First-principles data

- Sc₂V₆O₉ in C2/m, monoclinic: hybrid DFT (HSE06) maximum local moment m_max 2.13 Bohr magnetons, saturation magnetization 0.00 T, energy change from FM to the most stable non-FM ordering -277 meV per magnetic atom
- FeGe16Si6O44(PO4) in P1: DFT (r2SCAN) (remark: the magnetic order is undecided) maximum local moment m_max 3.71 Bohr magnetons
- V₅Mn₄Fe₂ in P4/mmm, tetragonal: DFT (r2SCAN) maximum local moment m_max 2.70 Bohr magnetons, saturation magnetization 0.34 T, magnitude of the spin polarisation P at the Fermi energy 10 %
- Mn3Si2O(PO4)6 in P-31c: r²SCAN+U maximum local moment m_max 2.59 Bohr magnetons, saturation magnetization 0.00 T, energy change from FM to the most stable non-FM ordering -8 meV per magnetic atom
- Co4NbTe4 in I4/m: DFT (r2SCAN) maximum local moment m_max 1.91 Bohr magnetons, saturation magnetization 0.00 T, magnitude of the spin polarisation P at the Fermi energy 0.00 %, energy change from FM to the most stable non-FM ordering -19 meV per magnetic atom
- NaSrB₂S₄ in I4/mcm, tetragonal: DFT (r2SCAN) maximum local moment m_max 0.10 Bohr magnetons, saturation magnetization 0.07 T, magnitude of the spin polarisation P at the Fermi energy 100 %
- CuMnO2 in Cmcm: r²SCAN+U maximum local moment m_max 3.38 Bohr magnetons, saturation magnetization 0.00 T, energy change from FM to the most stable non-FM ordering -32 meV per magnetic atom; vs measured: CuMnO2 (triclinic low-temperature crednerite (C-1 setting), P-1): ordered moment 3.03 μB (for Mn, 4 K, neutron powder diffraction)
- Li₂MnSc₂O₅ in C2/m, monoclinic: r²SCAN+U maximum local moment m_max 4.16 Bohr magnetons, saturation magnetization 0.00 T, energy change from FM to the most stable non-FM ordering -26 meV per magnetic atom
- ScHf₃TiMoN₆ in C2, monoclinic: DFT (r2SCAN) maximum local moment m_max 0.44 Bohr magnetons, saturation magnetization 0.00 T, magnitude of the spin polarisation P at the Fermi energy 0.00 %, energy change from FM to the most stable non-FM ordering -11 meV per magnetic atom
- La9Si6O26 in P3: DFT (r2SCAN) (remark: the magnetic order is undecided) maximum local moment m_max 0.65 Bohr magnetons, saturation magnetization 0.02 T, energy change from FM to the most stable non-FM ordering 0.0 meV per magnetic atom
- La₄IrCu₂Si₃HCl in P3m1, trigonal: DFT-PBEsol (remark: the magnetic order is undecided) maximum local moment m_max 0.09 Bohr magnetons, saturation magnetization 0.02 T, magnitude of the spin polarisation P at the Fermi energy 10 %
- HfNbO₄ in P1̄, triclinic: DFT (r2SCAN) (remark: the magnetic order is undecided) maximum local moment m_max 0.47 Bohr magnetons, saturation magnetization 0.17 T, magnitude of the spin polarisation P at the Fermi energy 100 %, energy change from FM to the most stable non-FM ordering 0.0 meV per magnetic atom
- NiCu in R3̄m, rhombohedral: DFT (r2SCAN) (remark: the magnetic order is undecided) maximum local moment m_max 0.70 Bohr magnetons, saturation magnetization 0.00 T, magnitude of the spin polarisation P at the Fermi energy 0.00 %, energy change from FM to the most stable non-FM ordering 0.0 meV per magnetic atom
- KMgMnAs₂ in I4̄m2, tetragonal: DFT (r2SCAN) maximum local moment m_max 4.01 Bohr magnetons, saturation magnetization 0.37 T, magnitude of the spin polarisation P at the Fermi energy 100 %, energy change from FM to the most stable non-FM ordering 42 meV per magnetic atom
- Sc₃Zr₃Ni₂H in Cm, monoclinic: DFT (r2SCAN) (remark: the magnetic order is undecided) maximum local moment m_max 0.09 Bohr magnetons, saturation magnetization 0.05 T, magnitude of the spin polarisation P at the Fermi energy 3 %
- Li₂PaBr₆ in P3̄1m, trigonal: r²SCAN+rVV10 (remark: the magnetic order is undecided) maximum local moment m_max 0.97 Bohr magnetons, saturation magnetization 0.05 T, energy change from FM to the most stable non-FM ordering 0.0 meV per magnetic atom
- Sr2YRuO6 in P21/c: DFT (r2SCAN) maximum local moment m_max 1.60 Bohr magnetons, saturation magnetization 0.00 T, energy change from FM to the most stable non-FM ordering -36 meV per magnetic atom; vs measured: ordered moment 1.85 μB (for Ru, at a low temperature)
- MnAuS2 in P63/mmc: DFT (r2SCAN) maximum local moment m_max 3.84 Bohr magnetons, saturation magnetization 0.58 T, magnitude of the spin polarisation P at the Fermi energy 100 %, energy change from FM to the most stable non-FM ordering 9 meV per magnetic atom
- CaPuO₄ in C2/m, monoclinic: hybrid DFT (HSE06) (remark: the magnetic order is undecided) maximum local moment m_max 1.95 Bohr magnetons, saturation magnetization 0.31 T, energy change from FM to the most stable non-FM ordering 3 meV per magnetic atom
- Fe₄BeSbAs in P4/mbm, tetragonal: DFT (r2SCAN) maximum local moment m_max 2.63 Bohr magnetons, saturation magnetization 1.21 T, magnitude of the spin polarisation P at the Fermi energy 41 %, energy change from FM to the most stable non-FM ordering 13 meV per magnetic atom
- RbLi₂Mn₂SiAs in P4/nmm, tetragonal: DFT (r2SCAN) maximum local moment m_max 3.93 Bohr magnetons, saturation magnetization 0.00 T, energy change from FM to the most stable non-FM ordering -330 meV per magnetic atom
- Y7GeW8O32 in P1: r²SCAN+U maximum local moment m_max 0.82 Bohr magnetons, saturation magnetization 0.00 T, energy change from FM to the most stable non-FM ordering -6.5 meV per magnetic atom
- Y₉Co₈Al₇ in Pm, monoclinic: DFT (r2SCAN) maximum local moment m_max 1.39 Bohr magnetons, saturation magnetization 0.01 T, magnitude of the spin polarisation P at the Fermi energy 9 %
- trippkeite (CuAs₂O₄): DFT (r2SCAN) maximum local moment m_max 0.69 Bohr magnetons, saturation magnetization 0.11 T, energy change from FM to the most stable non-FM ordering 1 meV per magnetic atom; vs measured: saturation moment per atom 0.15 μB (tetragonal trippkeite (schafarzikite type), 1.85 K, SQUID magnetization)
- Bi₄Nb₁₀WTcO₃₆ in P1̄, triclinic: DFT (r2SCAN) (remark: the magnetic order is undecided) maximum local moment m_max 1.58 Bohr magnetons, saturation magnetization 0.05 T, energy change from FM to the most stable non-FM ordering 0.0 meV per magnetic atom
- Co8NiCu6 in P3m1: DFT (r2SCAN) (remark: the magnetic order is undecided) maximum local moment m_max 1.98 Bohr magnetons, saturation magnetization 1.08 T, magnitude of the spin polarisation P at the Fermi energy 55 %, energy change from FM to the most stable non-FM ordering 0.0 meV per magnetic atom
- PrCoB₄ in I4/mmm, tetragonal: DFT (r2SCAN) (remark: 4f moments left out; the magnetic order is undecided) maximum local moment m_max 0.54 Bohr magnetons, saturation magnetization 0.09 T, magnitude of the spin polarisation P at the Fermi energy 23 %, energy change from FM to the most stable non-FM ordering 0.0 meV per magnetic atom
- Zn₁₆ReP₇N₂₄ in P1, triclinic: r²SCANh (remark: the magnetic order is undecided) maximum local moment m_max 0.82 Bohr magnetons, saturation magnetization 0.05 T
- SnV₁₆S₂₄ in P1̄, triclinic: DFT (r2SCAN) maximum local moment m_max 1.79 Bohr magnetons, saturation magnetization 0.00 T
- Ru₃O₃F₈ in P4/mcc, tetragonal: DFT (r2SCAN) maximum local moment m_max 1.17 Bohr magnetons, saturation magnetization 0.00 T, energy change from FM to the most stable non-FM ordering -149 meV per magnetic atom
- Ni3Ga2Ge3O12 in C2/m: hybrid DFT (HSE06) maximum local moment m_max 1.70 Bohr magnetons, saturation magnetization 0.00 T
- FeNi₂ in Pmma, orthorhombic: DFT (r2SCAN) maximum local moment m_max 3.17 Bohr magnetons, saturation magnetization 1.56 T, magnitude of the spin polarisation P at the Fermi energy 49 %, energy change from FM to the most stable non-FM ordering 42 meV per magnetic atom; vs measured: FeNi2 (alloy, Fm-3m): saturation moment per atom 1.444 μB (2 K, SQUID)